First-principles data

| formula | symmetry | system | functional | remark | result | experiment |
|---|---|---|---|---|---|---|
| K2Mn3S4 | P2/c, No. 13 | - | r2SCAN | - | density 2.92 g/cm³; energy above competing phases -47 meV/atom; cohesive energy 3.87 eV/atom | K2Mn3S4 (orthorhombic): density = 2.83 g/cm³ (single crystal, X-ray) |
| MnP-type NiSi(111) | Pnma, No. 62 | non-spin-polarized | r2SCAN | - | surface energy 1.8 J/m² | - |
| Tb2V2O7 | Fd-3m, No. 227 | - | r2SCAN+U | - | bulk modulus 214 GPa | - |
| Sc2InS | P63/mmc, No. 194 | spin-orbit: if heavy | isotropic Eliashberg theory in r2SCAN | - | superconducting temperature by isotropic Eliashberg theory 0.0 K | - |
| LuCuS2 | P3m1, No. 156 | - | BSE on r2SCAN | - | linear dichroism of the S K edge 0.04 Mb; depth of the S K edge's first peak under the conduction band by the Bethe-Salpeter equation -2.5 eV | - |
| FeO | Immm | - | r2SCAN+U | - | energy of formation -1.4 eV per atom | FeO (wüstite, Fm-3m): formation enthalpy = -272 kJ/mol (298.15 K, actual composition about Fe0.95O) |
| defect chalcopyrite HgAl2S4 | - | - | r2SCAN | - | volume 23 Å³ per atom | volume = 22.07 Å³/atom (diffraction) |
| Pd4Se | P-421c, No. 114 | - | phonons alone in r2SCAN, at 300 K | - | mean free path of electrons at 300 K in r2SCAN, with any correction for spin-orbit coupling 4.7 nm; phonon-limited resistivity at 300 K 53.39 μΩ cm | - |
| Hf4C3O | Cmmm | - | r2SCAN | - | energy of formation -1.5 eV per atom | - |
| CuMn2O5 | C2/c, No. 15 | - | r2SCAN+U | - | volume 10 Å³ per atom | - |
| Zr6BN4 | C2/m, No. 12 | - | r2SCAN | - | energy of formation -1.6 eV per atom | - |
| NaZnGa | Imm2, No. 44 | - | isotropic Eliashberg theory in r2SCAN | - | superconducting temperature by isotropic Eliashberg theory in r2SCAN, with any correction for spin-orbit coupling 0.1 K | - |
| CdSiSb2 | I-42d, No. 122 | - | strained cells' levels (r2SCAN, without spin-orbit coupling) | - | holes' deformation potential 1.3 eV | - |
| Ba2NiUO6(110) | Fm-3m, No. 225 | - | r2SCAN+U | - | surface energy 1.0 J/m² | - |
| Co4Ni7Cu | P-3m1, No. 164 | - | r2SCAN | the magnetic order is undecided | net moment 1.0 μB per atom | - |
| pseudowollastonite-type SrGeO3 | C2/c, No. 15 | - | r2SCAN | - | lattice thermal conductivity along a at 300 K by the Boltzmann equation in r2SCAN 1.97 W/(m K); lattice thermal conductivity along b at 300 K by the Boltzmann equation in r2SCAN 1.90 W/(m K); lattice thermal conductivity along c at 300 K by the Boltzmann equation in r2SCAN 2.55 W/(m K); free path beyond which half of the heat is carried at 300 K by the Boltzmann equation in r2SCAN 27.5 nm; mean lattice thermal conductivity with one isotope of each element at 300 K by the Boltzmann equation in r2SCAN 2.22 W/(m K); share of the heat-carrying phonons' scattering that is by four-phonon collisions at 300 K by the Boltzmann equation in r2SCAN 8.0 % | - |
| Ti4CN3 | Pm-3m, No. 221 | - | linear response in PBEsol | - | electron-phonon coupling λ 0.52 | - |
| KPtAg | Imma, No. 74 | - | r2SCAN | - | volume 21 Å³ per atom | - |
| Mo2TeSe3 | P3m1 | (10-15) surface | r2SCAN+rVV10 | may be polar | surface energy 1.0 J/m² | - |
| LaMnC | P4/nmm, No. 129 | - | r2SCAN+rVV10 | - | energy of formation -0.2 eV per atom | - |
| Ge2SiAs3 | C2/m, No. 12 | - | ensemble Monte Carlo (on r2SCAN's valleys corrected by HSE06) | with couplings borrowed from higher states | drift velocity of electrons at 100 kV/cm 0.47 10⁷ cm/s | - |
| KNiSbO4 | Cm, No. 8 | - | r2SCAN+U | - | computed least direct gap 2.27 eV | - |
| ZrNbPt6 | P4/mmm, No. 123 | - | PBEsol | - | shear modulus 104 GPa; Young's modulus 277 GPa | - |
| AsIO5 | Cc, No. 9 | gap: HSE06, wavelength: 589, thickness: 500 | r2SCAN with independent particles and HSE06's gap, at long wavelengths | - | long-wave refractive index by independent particles 1.96; long-wave birefringence by independent particles 0.143 | - |